Computed values

formula  symmetry  functional  remark  result  measured
Na2CeNiF8  P-1, triclinic  DFT-HSE06  -  computed smallest direct gap 3.00 eV  -
potassium nonachlorodimolybdate(III) (K3Mo2Cl9)  P63/m, hexagonal  DFT-HSE06  -  computed smallest direct gap 3.67 eV  -
ordered Rb0.25K0.75O2  I4/mmm, tetragonal  DFT-HSE06  -  computed smallest direct gap 2.16 eV  -
C18H14MnN8O4  P-1, triclinic  DFT-HSE06  -  computed smallest direct gap 3.88 eV  -
CaIn2Se4  Cccm, orthorhombic  DFT-HSE06  -  computed smallest direct gap 2.64 eV; computed energy gap including spin-orbit interaction 2.44 eV  -
MgV4O9  P4/n, tetragonal  DFT-HSE06  -  computed smallest direct gap 3.90 eV  -
BaTbNpO6  P-31c, trigonal  DFT-HSE06  4f levels left out  computed smallest direct gap 3.23 eV; computed energy gap including spin-orbit interaction 2.85 eV; computed Eg^dir (with SOC) 2.88 eV  -
BiCo2F9  C2, monoclinic  DFT-HSE06  -  computed smallest direct gap 3.32 eV; computed energy gap including spin-orbit interaction 3.28 eV  -
LiCmPo2  R-3m, rhombohedral  DFT-HSE06  -  computed smallest direct gap 1.61 eV  -
ZnGe(SO4)3  R3c  DFT-HSE06  -  computed smallest direct gap 4.96 eV; computed energy gap including spin-orbit interaction 4.94 eV  -
LaLuS3  Cmcm, orthorhombic  DFT-HSE06  -  computed smallest direct gap 2.04 eV; computed energy gap including spin-orbit interaction 1.53 eV  -
maximum microcline (KAlSi3O8)  -  DFT-HSE06  -  computed smallest direct gap 6.91 eV; computed energy gap including spin-orbit interaction 6.83 eV  -
Gd4Si2O7S3  I41/amd, tetragonal  DFT-HSE06  -  computed smallest direct gap 3.39 eV  -
Rb2CaHfTe4  P2/m, monoclinic  DFT-HSE06  -  computed smallest direct gap 1.00 eV; computed energy gap including spin-orbit interaction 0.78 eV; computed Eg^dir (with SOC) 0.78 eV  -
ordered Cd0.75Zn0.25O  Cmmm, orthorhombic  DFT-HSE06  -  computed smallest direct gap 0.92 eV; computed energy gap including spin-orbit interaction 0.91 eV; computed Eg^dir (with SOC) 0.91 eV  Cd0.75Zn0.25O (alloy, Fm-3m): optical gap 2.8 eV
Ba3PoSe2  P-3m1, trigonal  DFT-HSE06  -  computed smallest direct gap 2.47 eV; computed energy gap including spin-orbit interaction 1.41 eV; computed Eg^dir (with SOC) 2.03 eV  -
FrPbAs  R3m, rhombohedral  DFT-HSE06  -  computed smallest direct gap 0.93 eV; computed energy gap including spin-orbit interaction 0.41 eV; computed Eg^dir (with SOC) 0.45 eV  -
Ba3AlHO4  Pnma, orthorhombic  DFT-HSE06  -  computed smallest direct gap 5.31 eV; computed energy gap including spin-orbit interaction 5.31 eV  -
CsCdPuS3  Cmcm, orthorhombic  DFT-HSE06  -  computed smallest direct gap 2.68 eV  -
CaNi2O4  P2/c, monoclinic  DFT-HSE06  -  computed smallest direct gap 2.23 eV  -
BaCuCrSe3  Cmcm  DFT-HSE06  -  computed smallest direct gap 0.59 eV  -
inverse spinel nickel ferrite  P4122, tetragonal  DFT-HSE06  -  computed smallest direct gap 3.50 eV  -
KPrP4O12  P21, monoclinic  DFT-HSE06  4f levels left out  computed smallest direct gap 7.40 eV  -
Na2TcH9  P-62m, hexagonal  DFT-HSE06  -  computed smallest direct gap 5.61 eV; computed energy gap including spin-orbit interaction 5.61 eV  -
CaGa2Cl8  C2/m  DFT-HSE06  -  computed smallest direct gap 5.63 eV; computed energy gap including spin-orbit interaction 5.61 eV  -
RbAgUS3  Cmcm, orthorhombic  DFT-HSE06  -  computed smallest direct gap 2.54 eV  -
Rb3AgSi4  Pmmn, orthorhombic  DFT-HSE06  -  computed smallest direct gap 1.94 eV; computed energy gap including spin-orbit interaction 1.72 eV  -
CeFeF6  Fm-3m, cubic  DFT-HSE06  -  computed smallest direct gap 5.05 eV  -
ZnInGeAs3  Cm, monoclinic  GW (G0W0@HSE06)  -  computed smallest direct gap 0.42 eV; quasiparticle weight at the valence band maximum 0.75; quasiparticle renormalization factor Z at the CBM 0.76  -
TlAc(BO3)2  C2/c  DFT-HSE06  -  computed smallest direct gap 2.98 eV; computed energy gap including spin-orbit interaction 2.65 eV; computed Eg^dir (with SOC) 2.97 eV  -
Tl2TbDyS4  P2/m, monoclinic  DFT-HSE06  4f levels left out  computed smallest direct gap 2.34 eV; computed energy gap including spin-orbit interaction 1.94 eV; computed Eg^dir (with SOC) 2.32 eV  -
Li2TlAlO4  I-42m, tetragonal  DFT-HSE06  -  computed smallest direct gap 3.06 eV; computed energy gap including spin-orbit interaction 2.94 eV; computed Eg^dir (with SOC) 3.08 eV  -